Simulation summary

ε-dititanium nitride (#136), compare: elements
functional: RPBE
volume V from the Hammer–Hansen–Nørskov functional (RPBE): 12.65 Å³/atom
RPBE enthalpy of formation ΔHf at 0 K: -1.187 eV/atom
measured: volume = 12.37 Å³/atom (diffraction), formation enthalpy = -397.4 kJ/mol (handbook value quoted as experimental)

Ba2Pd2Sn (#15), compare: structure
functional: RPBE
volume V from the Hammer–Hansen–Nørskov functional (RPBE): 29.86 Å³/atom
RPBE enthalpy of formation ΔHf at 0 K: -0.650 eV/atom

HfV2 (#141), compare: elements
functional: RPBE
volume V from the Hammer–Hansen–Nørskov functional (RPBE): 16.94 Å³/atom
RPBE enthalpy of formation ΔHf at 0 K: 0.031 eV/atom
largest magnetic moment on any atom in GGA-RPBE: 0.00 μ_B
measured: HfV2 (Fd-3m): volume = 16.97 Å³/atom (diffraction)

anosovite-type tantalum(V) nitride, compare: mixture
functional: RPBE
volume V from the Hammer–Hansen–Nørskov functional (RPBE): 13.19 Å³/atom
RPBE enthalpy of formation ΔHf at 0 K: -0.891 eV/atom
measured: volume = 12.82 Å³/atom (diffraction), formation enthalpy = -849.8 kJ/mol, or -1.101 eV/atom (powder, high-temperature oxide melt drop solution calorimetry)

Ni7Cd2B7 (Cmcm), compare: mixture
functional: RPBE
volume V from the Hammer–Hansen–Nørskov functional (RPBE): 10.03 Å³/atom
RPBE enthalpy of formation ΔHf at 0 K: -0.167 eV/atom

B2 ruthenium monosilicide, compare: structure
functional: RPBE
volume V from the Hammer–Hansen–Nørskov functional (RPBE): 12.83 Å³/atom
RPBE enthalpy of formation ΔHf at 0 K: -0.603 eV/atom
measured: RuSi (phase not stated): formation enthalpy = -84.098 kJ/mol